* InPSe2S2 [C2]: r2SCAN and r2SCAN+rVV10 index of refraction (polarization at polar angle 57° from z, azimuth 0° from x) 2.400, index of refraction (polarization at polar angle 33° from z, azimuth 180° from x) 2.443, refractive index for light polarized along the b axis 2.473
* Sr4Sn3O10 [I4/mmm]: DFT (r2SCAN) calculated lowest direct bandgap 3.17 eV, calculated SOC-corrected band gap 2.67 eV
* AlGa3Se4 [P63mc], at 600 kelvin: r2SCAN+rVV10 single-grain lattice thermal conductivity κl (a axis, 100 nm grain) 7.5 W/(m K), phonon thermal conductivity in the b direction inside one 100 nm grain 7.5 W/(m K), grain-interior phonon thermal conductivity parallel to c at 100 nm grain size 0.28 W/(m K)
* Sr3Ga2N4 [C2/c]: DFT (r2SCAN) one-dimensional rms displacement of Sr atoms at 298 K 0.088 Å, one-dimensional rms displacement of Ga atoms at 298 K 0.069 Å, one-dimensional rms displacement of N atoms at 298 K 0.081 Å
* FeMn2Ge5 [P-4n2]: DFT (r2SCAN) one-dimensional rms displacement of Mn atoms at 0 K 0.040 Å, one-dimensional rms displacement of Fe atoms at 0 K 0.040 Å, one-dimensional rms displacement of Ge atoms at 0 K 0.042 Å
* GeSe2O6 [P21/c], at 300 kelvin: DFT (r2SCAN) lattice thermal conductivity κL in the a direction 14 W/(m K), κ_lat (b axis) 6.8 W/(m K), lattice thermal conductivity along [001] 11 W/(m K)
* MgAlO(PO4) [P21/c], at 600 K: DFT (r2SCAN) single-grain lattice thermal conductivity κl (a axis, 100 nm grain) 3.3 W/(m K), phonon thermal conductivity in the b direction inside one 100 nm grain 3.5 W/(m K), grain-interior phonon thermal conductivity parallel to c at 100 nm grain size 3.9 W/(m K)
* InZnON [Pca21]: DFT (r2SCAN) effective e33 along the optimum direction 1.37 C m⁻², longitudinal d_max 12.5 pC/N, largest shear piezoelectric modulus d 16.4 pC/N, absolute value of the hydrostatic piezoelectric charge coefficient 1.1 pC/N, piezoelectric voltage constant g33 maximized over crystal orientation 84.7 mV m/N, largest electromechanical coupling k_t² 7.1 %
* ytterbium hexaboride [Pm-3m], mobile electrons: r2SCAN with spin–orbit coupling (remark: The undoped crystal's own electrons and holes change the coefficient by 10 μV/K or more up to 10²¹ per cm³ at 300 K, up to 10²¹ at 600 K and up to 10²¹ at 900 K, and the second set's often at heavier doping and lower temperature too. Those values hang on the gap, and on giving electrons and holes the same relaxation time. r2SCAN usually makes a gap too narrow) thermoelectric power at 900 K and a carrier density of 1e+18 cm⁻³ -91 μV K⁻¹, thermoelectric power at 900 K and a carrier density of 1e+19 cm⁻³ -91 μV K⁻¹, thermoelectric power at 900 K and a carrier density of 1e+20 cm⁻³ -90 μV K⁻¹, thermoelectric power at 900 K and a carrier density of 1e+21 cm⁻³ -82 μV K⁻¹
* triclinic copper tungstate [P-1]: PBEsol+U (remark: without LO-TO splitting) highest optical phonon frequency at Γ 890 cm-1; vs measured: highest zone-centre phonon 906 cm⁻¹ (single crystal, Raman scattering)
* CuCdGaS3 [Cm]: DFT (r2SCAN) (remark: signs depend on the cell's orientation) piezoelectric tensor component e31 -0.01 C m⁻², piezoelectric tensor component e32 0.06 C m⁻², piezoelectric tensor component e33 -0.04 C m⁻², piezoelectric tensor component e35 -0.12 C m⁻²
* LaSrAsTe [R3m], holes in the valence band: r2SCAN with spin–orbit coupling (remark: The undoped crystal's own electrons and holes change the coefficient by 10 μV/K or more up to 10¹⁸ per cm³ at 900 K, and the second set's often at heavier doping and lower temperature too. Those values hang on the gap, and on giving electrons and holes the same relaxation time. r2SCAN usually makes a gap too narrow. HSE06 gives these bands a gap of 1.12 eV) max. power factor/τ (T = 300 K) 4.9 ×10¹⁰ W/(m K² s), max. power factor/τ (T = 600 K) 18 ×10¹⁰ W/(m K² s), max. power factor/τ (T = 900 K) 34 ×10¹⁰ W/(m K² s)
* L12 Pt3Y: DFT (r2SCAN) resistivity ρ at 300 K 14.0 μΩ cm
* Ca5As4 [Cmce]: HSE06 with spin–orbit coupling undoped Seebeck coefficient α at 600 K (scattering rate ∝ DOS) 577 μV K⁻¹, undoped Seebeck coefficient α at 900 K (scattering rate ∝ DOS) 333 μV K⁻¹
* β-barium tetraborate: DFT (r2SCAN) mean on-site interatomic force constant (IFC) for Ba 130 N/m, mean on-site interatomic force constant (IFC) for B 486 N/m, mean on-site interatomic force constant (IFC) for O 402 N/m
* Al2Cs3F9 [P63/mmc], at 300 kelvin: DFT (r2SCAN) frequency at which the normalised accumulated lattice thermal conductivity for 100 nm crystallites reaches 50% 41 cm-1, frequency at which the normalised accumulated lattice thermal conductivity for 100 nm crystallites reaches 90% 335 cm-1
* Ta2CaN4 [Cmcm]: DFT (r2SCAN) atomisation energy per atom including spin-orbit effects 6.57 eV per atom
* hexagonal mercuric oxide, mobile electrons: HSE06 with spin–orbit coupling thermoelectric power at 300 K and a carrier density of 1e+18 cm⁻³ -554 μV K⁻¹, thermoelectric power at 300 K and a carrier density of 1e+19 cm⁻³ -355 μV K⁻¹, thermoelectric power at 300 K and a carrier density of 1e+20 cm⁻³ -160 μV K⁻¹, thermoelectric power at 300 K and a carrier density of 1e+21 cm⁻³ -28 μV K⁻¹
* CaBaTe4 [P4/nbm]: r2SCAN with spin–orbit coupling (remark: The undoped crystal's own electrons and holes change the coefficient by 10 μV/K or more up to 10¹⁹ per cm³ at 600 K and up to 10¹⁹ at 900 K, and the second set's often at heavier doping and lower temperature too. Those values, of which some even have their sign reversed, hang on the gap, and on giving electrons and holes the same relaxation time. r2SCAN usually makes a gap too narrow. HSE06 gives these bands a gap of 0.80 eV) intrinsic a-axis conductivity per unit relaxation time (σa/τ) at T = 300 K 0.00068 ×10¹⁸ per Ω m s, intrinsic a-axis conductivity per unit relaxation time (σa/τ) at T = 600 K 0.18 ×10¹⁸ per Ω m s, intrinsic a-axis conductivity per unit relaxation time (σa/τ) at T = 900 K 1.4 ×10¹⁸ per Ω m s, σcc/τ at zero doping and T = 300 K 9.9e-05 ×10¹⁸ per Ω m s, σcc/τ at zero doping and T = 600 K 0.021 ×10¹⁸ per Ω m s, σcc/τ at zero doping and T = 900 K 0.14 ×10¹⁸ per Ω m s
* Al2SiS [I-42d]: DFT (r2SCAN) (remark: signs depend on the cell's orientation) d14 (SHG) -30.7 pm/V
* LiGaSe2O6 [I-42d]: DFT (r2SCAN) effective e33 along the optimum direction 0.14 C m⁻², longitudinal d_max 3.0 pC/N, largest shear piezoelectric modulus d 9.5 pC/N, absolute value of the hydrostatic piezoelectric charge coefficient 0.0 pC/N, piezoelectric voltage constant g33 maximized over crystal orientation 46.4 mV m/N, largest electromechanical coupling k_t² 0.4 %
* BeMgSi2As4 [I-4]: DFT (r2SCAN) E_hull 47 meV per atom, cohesive energy 3.60 eV per atom, density ρ 3.82 g/cm3
* TeSe2 [R-3m], electrons: r2SCAN with spin–orbit coupling (remark: The undoped crystal's own electrons and holes change the coefficient by 10 μV/K or more up to 10¹⁸ per cm³ at 300 K, up to 10¹⁹ at 600 K and up to 10¹⁹ at 900 K, and the second set's often at heavier doping and lower temperature too. Those values hang on the gap, and on giving electrons and holes the same relaxation time. r2SCAN usually makes a gap too narrow. HSE06 gives these bands a gap of 0.21 eV) thermoelectric power at 300 K and a carrier density of 1e+18 cm⁻³ -136 μV K⁻¹, thermoelectric power at 300 K and a carrier density of 1e+19 cm⁻³ -70 μV K⁻¹, thermoelectric power at 300 K and a carrier density of 1e+20 cm⁻³ -30 μV K⁻¹
* NbLi2O3 [C2/m]: DFT (r2SCAN) one-dimensional rms displacement of Li atoms at 298 K 0.142 Å, one-dimensional rms displacement of Nb atoms at 298 K 0.061 Å, one-dimensional rms displacement of O atoms at 298 K 0.078 Å